DFT results

| Compound | Symmetry | lab value | Method | Remark | Result |
|---|---|---|---|---|---|
| monoclinic Co3 H4 Mn2 O10 | Cm | - | r2SCAN+rVV10 | - | maximum local magnetic moment 3.20 μB; magnetic polarization J 0.00 T; ferromagnetic stabilization energy relative to the lowest competing magnetic order -47 meV per magnetic atom |
| tetragonal Cl5 Co1 K3 | P4/mmm | - | r2SCAN+rVV10 | - | maximum local magnetic moment 2.53 μB; magnetic polarization J 0.00 T; ferromagnetic stabilization energy relative to the lowest competing magnetic order -77.3 meV per magnetic atom |
| orthorhombic C4 Co1 Sc3 | Immm | - | r2SCAN | - | maximum local magnetic moment 0.56 μB; magnetic polarization J 0.00 T; magnitude of the spin polarisation P at the Fermi energy 0.0 %; ferromagnetic stabilization energy relative to the lowest competing magnetic order -6 meV per magnetic atom |
| WFeB | P-62m | WFeB (Pnma): ordered moment = 0.8 μB (for Fe, 8 K, neutron powder diffraction) | r2SCAN | - | maximum local magnetic moment 1.81 μB; magnetic polarization J 0.00 T; magnitude of the spin polarisation P at the Fermi energy 0.0 %; ferromagnetic stabilization energy relative to the lowest competing magnetic order -40 meV per magnetic atom |
| CrSbSe3 | Pnma | net moment = 0.6 μB/atom (at 1.8 K, by magnetometry, on a polycrystal) | r2SCAN | - | maximum local magnetic moment 2.93 μB; magnetic polarization J 0.29 T; ferromagnetic stabilization energy relative to the lowest competing magnetic order 2 meV per magnetic atom |
| monoclinic Cl4 Cu1 | P21/c | - | r2SCAN+rVV10 | the magnetic order is undecided | maximum local magnetic moment 0.56 μB; magnetic polarization J 0.00 T; ferromagnetic stabilization energy relative to the lowest competing magnetic order -0.3 meV per magnetic atom |
| tetragonal Cr2 Cs1 F6 Rb1 | P4/m | - | r2SCAN+U | - | maximum local magnetic moment 3.09 μB; magnetic polarization J 0.00 T; ferromagnetic stabilization energy relative to the lowest competing magnetic order -6 meV per magnetic atom |
| hexagonal Au1 Gd1 In1 | P-62m | - | r2SCAN | - | maximum local magnetic moment 7.13 μB; magnitude of the spin polarisation P at the Fermi energy 0.0 % |
| Lu3AuC | Pm-3m | - | r2SCAN | - | maximum local magnetic moment 0.14 μB; magnetic polarization J 0.13 T; magnitude of the spin polarisation P at the Fermi energy 29 %; ferromagnetic stabilization energy relative to the lowest competing magnetic order 50.2 meV per magnetic atom |
| trigonal Fe23 Hf9 Zr4 | P31m | - | r2SCAN | - | maximum local magnetic moment 2.61 μB; magnetic polarization J 0.90 T; magnitude of the spin polarisation P at the Fermi energy 3 %; ferromagnetic stabilization energy relative to the lowest competing magnetic order 45 meV per magnetic atom |
| monoclinic C3 Ge4 Mn6 Th4 | C2/m | - | r2SCAN | - | maximum local magnetic moment 2.89 μB; magnetic polarization J 0.00 T; magnitude of the spin polarisation P at the Fermi energy 0.0 %; ferromagnetic stabilization energy relative to the lowest competing magnetic order -227 meV per magnetic atom |
| CdSc(CO3)2 | R-3 | - | r2SCAN | - | maximum local magnetic moment 0.27 μB; magnetic polarization J 0.00 T; ferromagnetic stabilization energy relative to the lowest competing magnetic order -37.4 meV per magnetic atom |
| trigonal Fe1 Li1 O6 Te2 | P3 | - | r2SCAN+U | - | maximum local magnetic moment 4.00 μB; magnetic polarization J 0.00 T; ferromagnetic stabilization energy relative to the lowest competing magnetic order -6 meV per magnetic atom |
| monoclinic Cl1 Cr1 I5 Rb3 | Pm | - | r2SCAN+rVV10 | - | maximum local magnetic moment 2.84 μB; magnetic polarization J 0.00 T; ferromagnetic stabilization energy relative to the lowest competing magnetic order -17 meV per magnetic atom |
| orthorhombic Fe1 O4 Rb5 | Pmn21 | - | r2SCAN | - | maximum local magnetic moment 3.62 μB; magnetic polarization J 0.00 T; ferromagnetic stabilization energy relative to the lowest competing magnetic order -2 meV per magnetic atom |
| orthorhombic Ba2 Bi2 Ni1 O6 | Ccc2 | - | r2SCAN+U | - | maximum local magnetic moment 1.63 μB; magnetic polarization J 0.00 T; ferromagnetic stabilization energy relative to the lowest competing magnetic order -65 meV per magnetic atom |
| orthorhombic Cr2 F1 O3 | Pmc21 | - | r2SCAN+U | - | maximum local magnetic moment 2.26 μB; magnetic polarization J 0.91 T; magnitude of the spin polarisation P at the Fermi energy 100 %; ferromagnetic stabilization energy relative to the lowest competing magnetic order 15 meV per magnetic atom |
| Rb2V2OS2 | I4/mmm | - | r2SCAN | - | maximum local magnetic moment 2.00 μB; magnetic polarization J 0.00 T; ferromagnetic stabilization energy relative to the lowest competing magnetic order -302.3 meV per magnetic atom |
| tetragonal Fe1 Ni1 O6 Sr2 | I4/mmm | SrFe0.5Ni0.5O3 (alloy, Pm-3m): saturation moment per atom = 0.36 μB (5 K, SQUID magnetometry) | r2SCAN | - | maximum local magnetic moment 2.76 μB; magnetic polarization J 0.45 T; magnitude of the spin polarisation P at the Fermi energy 45 %; ferromagnetic stabilization energy relative to the lowest competing magnetic order 50 meV per magnetic atom |
| Ni8Te3 | P-3m1 | - | r2SCAN+rVV10 | the magnetic order is undecided | maximum local magnetic moment 0.07 μB; magnetic polarization J 0.03 T; magnitude of the spin polarisation P at the Fermi energy 5 %; ferromagnetic stabilization energy relative to the lowest competing magnetic order 0.2 meV per magnetic atom |
| RbBaRuO4 | P4/nmm | - | r2SCAN | - | maximum local magnetic moment 1.27 μB; magnetic polarization J 0.00 T; ferromagnetic stabilization energy relative to the lowest competing magnetic order -76 meV per magnetic atom |
| tetragonal Co2 Ge1 S6 Si1 | P42cm | - | r2SCAN | - | maximum local magnetic moment 2.19 μB; magnetic polarization J 0.00 T; ferromagnetic stabilization energy relative to the lowest competing magnetic order -131.7 meV per magnetic atom |
| orthorhombic F2 Fe5 O6 | Imm2 | - | r2SCAN | the magnetic order is undecided | maximum local magnetic moment 3.81 μB; magnetic polarization J 1.10 T; ferromagnetic stabilization energy relative to the lowest competing magnetic order -179 meV per magnetic atom |
| Ni3TeO6-type Mn2ScSbO6 | - | ordered moment = 4.62 μB (for Mn, 4 K, neutron powder diffraction) | r2SCAN+U | - | maximum local magnetic moment 4.18 μB; magnetic polarization J 0.00 T; ferromagnetic stabilization energy relative to the lowest competing magnetic order -17 meV per magnetic atom |